formula; space group; system; functional; result; observed
rhombohedral Hg3ZnSTe3; R3m, No. 160; [11-20], [0001] shear strain component = +1.8%; SevenNet-0 (machine-learned potential); "energy relative to the unstrained cell -5.404 meV/atom; shear stress 0.192 GPa"; -
rhombohedral RuCu3Al3; R3m, No. 160; under uniaxial strain of +2% in the [11-20] direction, other dimensions fixed; r2SCAN meta-GGA; "mean distance to the nearest neighbour 2.563 Å; shortest distance from Ru to its first shell of neighbours 2.565 Å; longest distance from Ru to its first shell of neighbours 2.816 Å"; -
BaGaSiF; P4/nmm; -; r2SCAN meta-GGA; density of states within about 0.2 eV of the Fermi level 0.128 states/eV per atom; -
orthorhombic Mg5Ag6Ga; Immm, No. 71; -; MS0; density of states within about 0.4 eV of the Fermi level 0.258 states/eV per atom; -
L10 FeNi; P4/mmm; at 2 GPa; DFT (PBEsol); magnetic moment 1.6 μB per atom; Fe0.5Ni0.5 (alloy, Fm-3m) at ambient pressure: saturation moment per atom 1.65 μB (magnetisation)
orthorhombic CoTaMo4; Cmmm, No. 65; in the unit cell of TiTaMo4; DFT (PBEsol); "density of states within about 0.2 eV of the Fermi level 1.042 states/eV per atom; spin polarisation near the Fermi level 8.76 %; largest spin moment on one atom 1.472 μB"; -
trigonal RhCu2Al3; P-3m1, No. 164; -; BEEF-vdW; volume 14 Å³ per atom; -
tetragonal Ru4FeAl3; P4/mmm, No. 123; under uniaxial strain of -2.25% in the [001] direction, other dimensions fixed; PBEsol+DMFT; "largest lasting moment of a d shell in the paramagnet 2.270 μB; largest instantaneous moment of a d shell 2.597 μB; mass enhancement of the quasiparticles 1.619"; -
monoclinic CoPb2; C2/m, No. 12; -; DFT (PBEsol); "density of states within about 0.2 eV of the Fermi level 0.785 states/eV per atom; spin polarisation near the Fermi level -36.16 %; shear modulus (Hill average) 23.18 GPa; Young's modulus (Hill average) 62.12 GPa; largest spin moment on one atom 1.056 μB; Poisson's ratio (Hill average) 0.340"; -
monoclinic Hf3SSe3Te2; Cm, No. 8; -; r2SCAN+D3(BJ); "lattice constant a 14.26 Å; lattice constant b 3.805 Å; lattice constant c 9.314 Å; density 7.311 g/cm³; mean distance to the nearest neighbour 2.660 Å; β of the conventional cell 107.8 °"; -
cubic ErOH; F-43m, No. 216; -; HSEsol; calculated band gap 1.4 eV; -
monoclinic In2Al2BP5; Cm, No. 8; +2.4% equibiaxial strain in (010), other strain components zero; GW (G0W0@r2SCAN); calculated smallest direct gap 1.623 eV; -